- gallium aluminum oxide Ga₃AlO₆ (P1̄): r2SCAN computed Kane energy of the transition across the least direct gap 2.50 eV
- intermetallic FePt₂ (I4/mmm), double counting: fixed, kelvin: 600, wavelength: 800: r2SCAN+DMFT at 600 K with a fixed double counting paramagnet's gap in DMFT's optics 0.0 eV, reflectance at 800 nm by DMFT 77 %, absorption coefficient at 800 nm by DMFT 96.2 per μm, weight of the conductivity under 0.5 eV by DMFT, as a share of the bands' 66 %, solar absorptance of a metal's flat surface by DMFT 25 %, daylight transmittance of a metal's 10 nm film by DMFT 17 %
- manganese cobalt silicide Mn₂Co₃Si (Cmmm): r2SCAN shear modulus 123 GPa, Young's modulus 310 GPa
- CaZr(BO3)2 (R-3): rev-vdW-DF2 volume 11 Å³/atom
- CdGaSbTe (R3m): HSE06 computed band gap 0.7 eV
- Li2ZnGeS4 (I-4): HSE06 energy of formation -1.0 eV/atom
- InAsO₃ (Pnma), temperature: 300: r2SCAN lattice thermal conductivity along c at 300 K by the Boltzmann equation in r2SCAN 8.58 W/(m K)
- Sc3Ti5N8 (R-3m): r2SCAN+DMFT at 600 K with no U on the anions, paramagnetic, from the conductivity under 0.5 eV plasma energy of the conductivity under 0.5 eV by DMFT 5.92 eV
- platinum thallium phosphide Pt₅TlP (P4/mmm): r2SCAN volume 16 Å³/atom
- intermetallic Ca₂PdGa₃ (Cm): r2SCAN shear modulus 34 GPa, Young's modulus 88 GPa
- magnesium cadmium sulfide Mg₂CdS₃ (Cmc2₁): r2SCAN bulk modulus 60 GPa
- zinc beryllium telluride ZnBeTe₂ (P4̄m2): a thermal average over PBEsol's bands (fitted to HSE06's, with spin-orbit coupling) holes' conductivity mass on HSE06's bands 0.420 mₑ
- scandium tantalum nitride Sc₄TaN₅ (I4/m): r2SCAN density 6.48 g/cm³, energy above competing phases 25 meV/atom, cohesive energy 6.84 eV/atom, states at Fermi level 0.22 per eV per atom
- (211)-oriented B2 YRh surface: r2SCAN work function 3.2 eV
- zircon-type HfSiO₄: r2SCANh energy of formation -3.5 eV/atom; vs experiment: formation enthalpy -2050 kJ/mol (powder, 298 K, drop solution calorimetry)
- InAl2N3 (Cmc21): G0W0 with the Wannier-Mott model (from r2SCAN) (remark: with the binding by the Wannier-Mott model) computed optical gap by G0W0 and the Bethe-Salpeter equation 3.81 eV, energy of the lowest direct exciton by G0W0 and the Bethe-Salpeter equation 3.81 eV
- stibioclaudetite (SbAsO₃): HSE06 computed least direct gap 4.59 eV
- intermetallic Fe₃Co₇ (C2/m): PBEsol mean spin polarisation of a current that phonons alone scatter 96 %, largest spin polarisation along any direction of a current that phonons alone scatter 96 %, size of the mean spin polarisation of a current that phonons alone scatter 96 %, phonon-limited resistivity at 300 K along the best direction 3.28 μΩ cm
- (010)-oriented intermetallic Er₃Pt surface (Pnma): r2SCAN surface energy 1.1 J/m2
- NaCl-type LaSb: r2SCAN density 6.12 g/cm³, energy above competing phases -291 meV/atom, cohesive energy 4.77 eV/atom, states at Fermi level 0.06 per eV per atom; vs experiment: cohesive energy 913 kJ/mol (heats of formation)
- zinc-blende CdTe: AMSET without the carriers' screening of phonons (r2SCAN's bands fitted to HSE06's, with spin-orbit coupling) rate at which polar phonons scatter electrons in the pure crystal at 900 K 92.1 per ps
- strontium calcium phosphide Sr₂CaP₂ (Cmc2₁): r2SCAN+rVV10 lattice thermal conductivity in its best direction at 300 K by the Boltzmann equation in r2SCAN 2.34 W/(m K)
- LiOH (P4/nmm), (001) surface: r2SCAN surface energy 0.1 J/m2
- magnesium cadmium selenide MgCdSe₂ (P4̄m2): r2SCANh static permittivity 8